When L12 Fe₃Pt in Pm3̄m is calculated with MEAM (force field), the cell volume per atom is 13 Å3/atom. As measured, it has a volume of 12.97 Å³/atom (diffraction).
When HfNbCN in R3m is calculated with GGA-PBEsol, the lattice parameter along the a axis is 3.167 Å, the lattice constant c is 15.60 Å, the density ρ is 10.94 g/cm3, the average nearest-neighbor distance is 2.229 Å and the shortest interatomic distance d_min is 2.208 Å.
When an α-quartz O₂Si(0001) slab in P3₂21 (thickness t = 7.3 Å) is calculated with CHGNet 0.3.0 (machine-learned potential), the E_surf is 2.1 J/m2. As measured, O2Si (quartz, P3121) has a mean surface energy of 0.78 J/m² (powder).
We ran GGA-PBEsol on an AlNiRuTi(110) slab in P4mm (thickness t = 4.3 Å) and found that its E_surf is 2.1 J/m2.
When a neutral Sc-on-In antisite in InO₃Sc in R32 (vs. pure elements, 40 atoms/cell) is calculated with PET-OMat-S (machine-learned potential), the formation enthalpy is -4.9 eV.
We ran PBE+D3(BJ) on ordered SrAl₁.₅In₀.₅S₄ in Pm (remark: doubtful: it includes the strain energy of another functional's geometry) and found that its formation energy from the elements is -1.5 eV per atom.
We ran r2SCAN meta-GGA on the neutral H interstitial in Au₂O₃ in Fdd2 (gold-rich, 30 atoms/cell) and found that its formation enthalpy is -0.4 eV.
We ran GGA-PBE on Cd on the Ga site in Al₃GaIn₂N₆ in P3m1 (1 out of 4) and found that its lattice parameter along the a axis is 3.294 Å, its lattice constant c is 16.23 Å, its ⟨dNN⟩ (dopant site, 4-fold coordination) is 2.205 Å and its ΔV_atom/V_atom is 1.272 %.
We ran GGA-PBE on a GeNbSiTi(010) slab in Cm (thickness t = 5.4 Å) and found that its E_surf is 1.4 J/m2.
When Ga on the Zn site in B2 MnZn in Pm3̄m (1 out of 16) is calculated with MACE-MPA-0 (machine-learned potential), the substitution energy is -0.4 eV.
We ran GGA-PBE on ordered Hf₀.₅Zr₀.₅Al₃ in Cmcm (remark: doubtful: it relaxed to a cell whose proportions differ from the given one's by over 8%) and found that its calculated energy gap is 0.0 eV.
We ran PBE+D3(BJ) on Ta on the Hf site (site 2 of 2) in Hf₂Se₃Te₃Zr in P3m1 (1 out of 8) and found that its substitution energy is 1.8 eV.
We ran HSE06 hybrid DFT on a (001) film of ZnWO4 (about 7 Å thick, with Se for the outermost O) and found that its ionization potential is 5.2 eV.
When AgBe₄Li₃P₄ in I4mm is calculated with GGA-PBE, the formation energy from the elements is -0.5 eV per atom.
When a sheet of GeSe₆Sn₂ in P3̄1m (2 ML) is calculated with PBE+D3(BJ), the hole eff. mass (directional harmonic avg.) is 0.310 m0.
When a Ru(311) slab in Fm3̄m (thickness t = 13.5 Å) is calculated with DFT-LDA, the E_surf is 3.6 J/m2.